Simulation summary

crystal; space group; method; result; measured
Fe2TiO6; P312; r2SCAN+U; magnetic moment per atom 0.00 μ_B/atom; -
Ca3Sc2Si3O12; Ia-3d; r2SCAN meta-GGA; "theoretical density 3.52 g/cm^3; signed distance to the hull of all other phases (positive above) -42 meV/atom; cohesive energy 6.57 eV per atom"; -
BaCoN; #123; HSE06 hybrid DFT; computed smallest direct gap 0.52 eV; -
SrCo3O6; #8; r2SCAN+U; "max. atomic moment 1.03 μB; saturation magnetisation μ_0M_s 0.00 T; FM stabilisation energy against the most favourable competing order -6 meV per magnetic atom"; -
Li2Mn4CdP4; #25; r2SCAN meta-GGA; "theoretical density 3.82 g/cm^3; signed distance to the hull of all other phases (positive above) 20 meV/atom; cohesive energy 3.39 eV per atom"; -
β-molybdenum diboride; #166; GGA-PBE; "theoretical density 7.09 g/cm^3; signed distance to the hull of all other phases (positive above) -57 meV/atom; cohesive energy 6.72 eV per atom; electronic DOS g(E_F) 0.33 per eV per atom"; "density 7.12 g/cm³ (rhomb); MoB2 (phase not stated): cohesive energy 446.1 kcal/mol, or 6.448 eV per atom (derived from the formation enthalpy)"
HfSiO4 (hafnium(IV) silicate); #141; HSE06 hybrid DFT; cell volume per atom 10.8 Å^3/atom; volume 10.73 Å³/atom (diffraction)
LaAuCd; #189; r2SCAN meta-GGA; formation energy from the elements -0.74 eV per atom; -
Cs4MnS4; P2/m; r2SCAN meta-GGA; magnetic moment per atom 0.00 μ_B/atom; -
CsNO3 (caesium nitrate); #59; r2SCAN meta-GGA; magnetic moment per atom 0.00 μ_B/atom; -
PdCl2 (palladous chloride); #15; HSE06+D3; computed energy band gap 2.37 eV; -
UAu2Bi7; #129; r2SCAN meta-GGA; cell volume per atom 30.3 Å^3/atom; -
HfMo; #129; GGA-PBE; "G-modulus 62 GPa; E 164 GPa"; -
CuFeF5; #15; GGA-PBE; formation energy from the elements -1.87 eV per atom; -
KBeH3; #62; r2SCAN+rVV10; "theoretical density 1.32 g/cm^3; cohesive energy 2.68 eV per atom"; -
Hf6CoGa2; #189; GGA-PBE; "theoretical density 12.10 g/cm^3; signed distance to the hull of all other phases (positive above) -17 meV/atom; cohesive energy 5.80 eV per atom; electronic DOS g(E_F) 1.23 per eV per atom"; -